First-principles data

CoAgAl₂ intermetallic (P4/mmm, tetragonal), alternating spin-up and spin-down (001) planes; PBEsol; cell volume per atom: 13.6 Å^3/atom
SbVAs₂F₂ (P6̄m2, hexagonal), (0001) biaxial strain, ε = -4.5%; PBE+D3(BJ); cell volume per atom: 15.3 Å^3/atom
Ge (Ia-3); PBEsol; cell volume per atom: 20.9 Å^3/atom [experiment: Ge (Fd-3m): volume 22.64 Å³/atom (298 K, diffraction)]
antimony triiodide (P6₃, hexagonal), -1.2% uniaxial strain parallel to [112̄0]; PET-OMat-S+D3(BJ) (machine-learned potential); cell volume per atom: 40.3 Å^3/atom [experiment: unstrained SbI3 (R-3): volume 42.20 Å³/atom (diffraction)]
digallium pentatelluride (I4/m, tetragonal); PET-OMat-S+D3(BJ) (machine-learned potential); cell volume per atom: 30.3 Å^3/atom
Sn4GeS3Te2 (R3m), +1% biaxial strain in the (0001) plane; r2SCAN; cell volume per atom: 27.2 Å^3/atom
Sr2TiSnO6 (I4/m); SevenNet-0+D3(BJ) (machine-learned potential); cell volume per atom: 12.7 Å^3/atom
tetragonal strontium titanate, +1% uniaxial strain parallel to [001]; PBEsol+U; cell volume per atom: 12.2 Å^3/atom [experiment: unstrained SrTiO3 (I4/mcm): volume 11.84 Å³/atom (diffraction)]
Fe₅Co₄Pd intermetallic (P4/m, tetragonal), -0.8% uniaxial strain parallel to [110]; PBEsol; cell volume per atom: 11.4 Å^3/atom
rubidium aluminate (Fd3̄m, cubic); LDA; cell volume per atom: 15.8 Å^3/atom [experiment: volume 15.47 Å³/atom (diffraction)]
ordered Ge₀.₂₅Si₀.₇₅O₂ (C2, monoclinic), (001) biaxial strain, ε = +2.4%; PET-OMAD-S (machine-learned potential); cell volume per atom: 15.5 Å^3/atom
Sc4GaN5 (I4/mmm); PET-OMAD-S (machine-learned potential); cell volume per atom: 10.9 Å^3/atom
ordered HgS₀.₅Se₀.₅ (Cm, monoclinic), (010) biaxial strain, ε = +0.8%; PBEsol; cell volume per atom: 27.3 Å^3/atom
LuDyNi12P7 (P-6); PBE; cell volume per atom: 12.3 Å^3/atom
AuCuSn₂ intermetallic (P3m1, trigonal); PBEsol; cell volume per atom: 20.4 Å^3/atom
HfTiO4 (R-3m); PBEsol; cell volume per atom: 9.9 Å^3/atom
LaYAl₂O₆ (lanthanum yttrium aluminum oxide) (R32, rhombohedral), (0001) biaxial strain, ε = -0.8%; MACE-MPA-0 (machine-learned potential); cell volume per atom: 10.7 Å^3/atom
MgZn₂O₃ (magnesium zinc oxide) (P6₃mc, hexagonal), (101̄0) biaxial strain, ε = +2%; CHGNet 0.3.0 (machine-learned potential); cell volume per atom: 12.6 Å^3/atom
double perovskite BYNO; MACE-MPA-0 (machine-learned potential); cell volume per atom: 15.7 Å^3/atom [experiment: volume 14.99 Å³/atom (diffraction)]
TiRuTe (titanium ruthenium telluride) (F4̄3m, cubic), (111) biaxial strain, ε = +3%; r2SCAN; cell volume per atom: 19.6 Å^3/atom
zinc-blende boron phosphide (F4̄3m, cubic); PBE; cell volume per atom: 11.7 Å^3/atom [experiment: volume 11.68 Å³/atom (diffraction)]
Ga₅AlAs₅P (P3m1, trigonal); GFN1-xTB (tight binding); cell volume per atom: 23.4 Å^3/atom
VO2 (Fm-3m); r2SCAN; cell volume per atom: 8.7 Å^3/atom [experiment: VO2 (P21/c): volume 9.79 Å³/atom (diffraction)]
Mg3Zn2O5 (Immm); MACE-MPA-0 (machine-learned potential); cell volume per atom: 9.9 Å^3/atom
ilmenite cadmium metastannate (R3̄, rhombohedral), (101̄0) biaxial strain, ε = +3%; PBEsol; cell volume per atom: 13.5 Å^3/atom
Sr2MnO4 (I4/mmm); PBE; cell volume per atom: 13.2 Å^3/atom [experiment: volume 12.80 Å³/atom (diffraction)]
Ba₃Mg₂Bi₃ intermetallic (P4̄m2, tetragonal), 6 GPa; PBE; cell volume per atom: 32.0 Å^3/atom
ordered Ge₀.₇₅Si₀.₂₅ (P3m1, trigonal); GFN1-xTB (tight binding); cell volume per atom: 23.7 Å^3/atom
Sc₂MgCdGa₂O₈ (Pm, monoclinic); MACE-MPA-0 (machine-learned potential); cell volume per atom: 12.2 Å^3/atom
FePt₂Ni intermetallic (P4/mmm, tetragonal); MACE-MPA-0 (machine-learned potential); cell volume per atom: 13.8 Å^3/atom
MgZnAl4O8 (F-43m); rigid-ion Morse (force field); cell volume per atom: 9.4 Å^3/atom
zirconium nitride (P6̄m2, hexagonal); PBEsol; cell volume per atom: 12.0 Å^3/atom [experiment: ZrN (Fm-3m): volume 11.99 Å³/atom (diffraction)]